Calculations on monoclinic trititanium pentoxide (C2/m) with r²SCAN yield a volume per atom of 10.8 A^3/atom. Experimentally, Ti3O5 (C2/m) has a volume of 10.93 Å³/atom (diffraction).